## tetragonal SrSnO2 [P4mm]
HSE06@PBE results
calculated energy band gap: 1.52 eV

## cubic ordered Mg0.25Zn0.75O [Pm-3m]
RPBE results
calculated direct gap Eg,dir: 2.267 eV
observed: Mg0.25Zn0.75O (alloy, wurtzite, P63mc): band gap 3.8 eV (film, 300 K, optical absorption)